{"compound": "ZrScInAl", "space_group": "I4/mmm", "method": "TPSS", "remark": "doubtful: it includes the strain energy of another functional's geometry", "energy of formation [eV/atom]": -0.4}
{"compound": "orthorhombic PdSb2", "space_group": "Pnnm", "method": "HSE06", "energy of formation [eV/atom]": -0.4}
{"compound": "rhombohedral CsSnBr3", "space_group": "R-3c", "method": "LDA", "energy of formation [eV/atom]": -1.6}
{"compound": "monoclinic Sn2Sb2Te4Se", "space_group": "Cm", "method": "MACE-MPA-0 (machine-learned potential)", "energy of formation [eV/atom]": -0.2}
{"compound": "trigonal InAl2AsBi2", "space_group": "P3m1", "method": "optB86b-vdW", "energy of formation [eV/atom]": 0.0}
{"compound": "cubic Mn3Si", "space_group": "Pm-3m", "method": "r2SCAN+rVV10", "energy of formation [eV/atom]": -0.2, "expt.": "Mn3Si (Fm-3m): formation enthalpy -103 kJ/mol (298 K)"}
{"compound": "tetragonal ordered Mg0.8Cd0.2O", "space_group": "I4/m", "method": "PBEsol", "energy of formation [eV/atom]": -2.4}
{"compound": "TiCo3Zn2", "space_group": "P4/mmm", "method": "HSE06", "energy of formation [eV/atom]": 0.1}
{"compound": "Ta4GaC2P", "space_group": "P-6m2", "method": "PBEsol", "energy of formation [eV/atom]": -0.7}
{"compound": "rhombohedral InGeSb", "space_group": "R-3m", "method": "HSE06", "energy of formation [eV/atom]": 0.0}
{"compound": "trigonal InGeO3", "space_group": "P-31m", "method": "LDA", "energy of formation [eV/atom]": -1.7}
{"compound": "tetragonal PdAuAgCu", "space_group": "P4mm", "method": "PBEsol", "energy of formation [eV/atom]": -0.1}
{"compound": "AgGaSTe", "space_group": "I212121", "method": "LDA", "remark": "doubtful: it includes the strain energy of another functional's geometry", "energy of formation [eV/atom]": -0.4}
{"compound": "monoclinic Be4Si3CN8", "space_group": "C2", "method": "PET-MAD-S 1.6 (machine-learned potential)", "energy of formation [eV/atom]": -1.1}
{"compound": "trigonal ZrTa2Rh9", "space_group": "P-3m1", "method": "PET-OMat-S (machine-learned potential)", "energy of formation [eV/atom]": -0.6}
{"compound": "NbSn2", "space_group": "I4/mcm", "method": "PBEsol", "energy of formation [eV/atom]": -0.2}
{"compound": "rhombohedral ordered Cs0.5Na0.5H", "space_group": "R3m", "method": "optB88-vdW", "energy of formation [eV/atom]": -0.2}
{"compound": "trigonal HfPt2S4Se2", "space_group": "P-3m1", "method": "rev-vdW-DF2", "energy of formation [eV/atom]": -0.9}
{"compound": "Rb2Na2HgAs2", "space_group": "R-3m", "method": "r2SCAN", "energy of formation [eV/atom]": -0.5}
{"compound": "CaZrO3", "space_group": "R-3", "method": "LDA", "remark": "doubtful: it includes the strain energy of another functional's geometry", "energy of formation [eV/atom]": -3.8, "expt.": "CaZrO3 (Pnma): formation enthalpy -1776 kJ/mol (powder, 298.15 K, hydrofluoric acid solution calorimetry)"}
{"compound": "tetragonal TiPdAl5", "space_group": "P4/mmm", "method": "MS2", "remark": "doubtful: it includes the strain energy of another functional's geometry", "energy of formation [eV/atom]": -0.4}
{"compound": "trigonal CaMg5Bi4", "space_group": "P-3m1", "method": "PBEsol", "energy of formation [eV/atom]": -0.4}
{"compound": "tetragonal LaPdGe2Si", "space_group": "I4mm", "method": "r2SCAN+SOC", "energy of formation [eV/atom]": -0.7}
{"compound": "hexagonal Mg5Zn", "space_group": "P-6m2", "method": "HSE06", "energy of formation [eV/atom]": 0.0}